{"formula": "ordered Pd3Te0.25Se0.25S0.5", "sg": "Imm2, No. 44", "xc": "MACE-MPA-0 (machine-learned potential)", "remark": "doubtful: it relaxed to a cell whose proportions differ from the given one's by over 8%", "mean atomic volume [Å^3/atom]": 16.8}
{"formula": "Au3Cu12Zn11Ag", "sg": "Fmm2, No. 42", "xc": "HISS", "remark": "doubtful", "D(E) averaged from about 0.4 eV below to about 0.4 eV above E_F [states/eV per atom]": 0.231}
{"formula": "GeS2", "sg": "P4_2/nmc, No. 137", "case": "C-on-S substitution (C_S), 1 in every 16 substituted", "xc": "r2SCAN+D3(BJ)", "remark": "doubtful", "maximum local spin moment [Bohr magnetons]": 0.869}
{"formula": "Y2NiGe(010) slab", "sg": "P2_1/m, No. 11", "case": "4.1 Å thick", "xc": "HISS", "calculated smallest direct gap [eV]": 0.482}
{"formula": "CdZnSnPbAs4", "sg": "I-4, No. 82", "xc": "HSE06", "calculated energy band gap [eV]": 0.00}
{"formula": "HfCrPt6", "sg": "P4/mmm, No. 123", "case": "neutral Cr-site vacancy (V_Cr), simulation box of 32 atoms", "xc": "r²SCAN", "mean outward relaxation of the nearest neighbours around the defect [Å]": -0.016, "displacement d_max of the most displaced host atom [Å]": 0.042}
{"formula": "HfZr2TiSi8", "sg": "Amm2", "case": "W substituting for Zr, 1 in 8", "xc": "rev-vdW-DF2", "remark": "doubtful: it includes the strain energy of another functional's geometry", "substitutional energy [eV]": 2.79}
{"formula": "InGaAlAs3", "sg": "C2, No. 5", "case": "neutral In antisite on the Ga site (In_Ga) (site 1 of 2), 36-atom host supercell, chemical potentials taken from the elemental phases", "xc": "r2SCAN+D3(BJ)", "formation enthalpy [eV]": 0.21}
{"formula": "ZrNi3Ge2", "sg": "P63/mmc", "xc": "r²SCAN", "E_f [eV per atom]": -0.52}
{"formula": "cubic SrTiO3", "case": "Ba-on-Sr substitution (Ba_Sr), 1 in every 8 substituted", "xc": "HISS", "calculated maximum bandgap in the neighbourhood of the Fermi energy [eV]": 4.092, "calculated HOMO-LUMO gap [eV]": 4.092, "measured": "SrTiO3 (Pm-3m): band gap 3.26 eV (an indirect gap, at a low temperature, by optical absorption, on a single crystal)"}
{"formula": "In2Se5", "sg": "I4/m", "xc": "r²SCAN", "cell length a [Å]": 7.471, "c-axis lattice parameter [Å]": 7.045}
{"formula": "Li2AuSn2", "sg": "I41/amd", "case": "(001) surface, 14.7 Å film", "xc": "BEEF-vdW", "workfunction [eV]": 4.02}
{"formula": "SrCuGaN", "sg": "P4/nmm", "case": "neutral N-on-Ga antisite, 32-atom cell", "xc": "r²SCAN", "mean outward relaxation of the nearest neighbours around the defect [Å]": 0.181, "displacement d_max of the most displaced host atom [Å]": 0.181}
{"formula": "ordered NbW0.5Mo1.5", "sg": "Cmmm, No. 65", "xc": "PET-OMAD-S (machine-learned potential)", "min. optical phonon freq. at Γ (imag. as negative) [cm-1]": 123.2}
{"formula": "MgAg3In3", "case": "(0001) surface slab, approximately 11 Å thick, indexed in the ordered unit cell, with Tl on the outermost In sites", "xc": "HSE06", "remark": "doubtful", "workfunction [eV]": 3.83}
{"formula": "Sc5RhPd4", "sg": "P4/mmm, No. 123", "xc": "SevenNet-0 (machine-learned potential)", "bulk modulus B_0 [GPa]": 119}
{"formula": "SrPtAl2", "sg": "R-3m", "case": "(11-20) surface, 10.8 Å film", "xc": "PBEsol", "E_surf [J/m²]": 1.23}
{"formula": "ordered Ge0.875Si0.125", "sg": "Pm, No. 6", "case": "Al-on-Ge substitution (Al_Ge) (site 7 of 7), 1 in every 28 substituted", "xc": "r²SCAN", "cell length a [Å]": 6.585, "lattice constant b [Å]": 3.962, "c-axis lattice parameter [Å]": 6.893, "⟨d_NN⟩ (dopant site, 4-fold coordination) [Å]": 2.454, "change in average atomic volume [%]": 0.323}
{"formula": "Ba3AuAg3", "case": "(100) surface slab, approximately 11 Å thick, indexed in the ordered unit cell, with Cu on the outermost Ag sites", "xc": "HISS+SOC", "calculated energy band gap [eV]": 0.00}
{"formula": "TiNb5Co8Ag2", "sg": "P2/m, No. 10", "xc": "r²SCAN", "remark": "doubtful", "formation energy referenced to the R-3m phases of Ti3Co4Ag and Nb3Co4Ag [meV per atom]": -17.48}
{"formula": "YTi2Rh2(100) slab", "sg": "I4/mmm, No. 139", "case": "6.3 Å thick", "xc": "PBEsol", "E_surf [J/m²]": 1.86}
{"formula": "RhSn4(001) slab", "sg": "I4_1/acd, No. 142", "case": "11.6 Å thick", "xc": "r²SCAN", "avg. NN distance r_NN [Å]": 2.719, "separation of the film's two opposite outermost atomic planes [Å]": 8.874, "minimum distance between any two atoms [Å]": 2.675}
{"formula": "CoPtNi3(110) slab", "sg": "I4mm, No. 107", "case": "5.5 Å thick", "xc": "PBEsol", "D(E) averaged from about 0.2 eV below to about 0.2 eV above E_F [states/eV per atom]": 1.579, "electron spin polarization in an energy window around E_F [%]": -60.01, "maximum local spin moment [Bohr magnetons]": 1.946}
{"formula": "Rb2PdCl3I", "sg": "Amm2, No. 38", "case": "neutral Cl-site vacancy (V_Cl) (site 1 of 2), simulation box of 28 atoms", "xc": "LDA", "M_tot per cell [Bohr magnetons]": 1, "maximum local spin moment [Bohr magnetons]": 0.560}
{"formula": "Pd8ZnIn2", "case": "(110) surface slab, approximately 12 Å thick, indexed in the ordered unit cell, with Hg on the outermost In sites", "xc": "PBEsol", "avg. NN distance r_NN [Å]": 2.658, "thickness d from the bottommost to the topmost atom [Å]": 10.87, "nearest-neighbour separation between a substitutional atom and the host film [Å]": 2.739}
{"formula": "Sr4Cu2Al3(110) slab", "sg": "C2/m, No. 12", "case": "7.8 Å thick", "xc": "r²SCAN", "D(E) averaged from about 0.2 eV below to about 0.2 eV above E_F [states/eV per atom]": 0.766}
{"formula": "LaCoC2(010) slab", "sg": "Cc, No. 9", "case": "13.5 Å thick", "xc": "HLE17", "ionization potential (IP) [eV]": 3.45}
{"formula": "MoO2Cl2", "sg": "Cc, No. 9", "case": "neutral Mo self-interstitial (Mo_i), 30-atom host supercell, chemical potentials taken from the elemental phases", "xc": "r2SCAN+rVV10", "formation enthalpy [eV]": 0.01}
{"formula": "Hf3AuCu2Zn3", "sg": "P-62m", "xc": "MACE-MPA-0 (machine-learned potential)", "remark": "doubtful: it relaxed to a cell whose proportions differ from the given one's by over 8%", "E_f [eV per atom]": -0.26}
{"formula": "ScTiNi4AlGa", "sg": "Imm2, No. 44", "xc": "rMS-RPBEl", "D(E) averaged from about 0.4 eV below to about 0.4 eV above E_F [states/eV per atom]": 0.681}
{"formula": "Cs2CuBrCl6", "sg": "I4/mmm", "xc": "LDA", "remark": "doubtful", "hole eff. mass (directional harmonic avg.) [m0]": 1.119}
{"formula": "Fe5O8", "sg": "C2/m", "case": "(100) surface, 9.5 Å film", "xc": "HSE06", "maximum local spin moment [Bohr magnetons]": 4.182}